First-principles data

| compound | space group | method | result | measured |
|---|---|---|---|---|
| Ba<sub>2</sub>CaWO<sub>6</sub> | Fm-3m, No. 225 | DD-r2SCANH with spin-orbit coupling | computed band gap 5.2 eV | Ba2CaWO6 (I4/m): band gap 3.6 eV (powder, diffuse reflectance) |
| YGa<sub>3</sub> | Pm-3m, No. 221 | r2SCAN | volume 19 Å³/atom | - |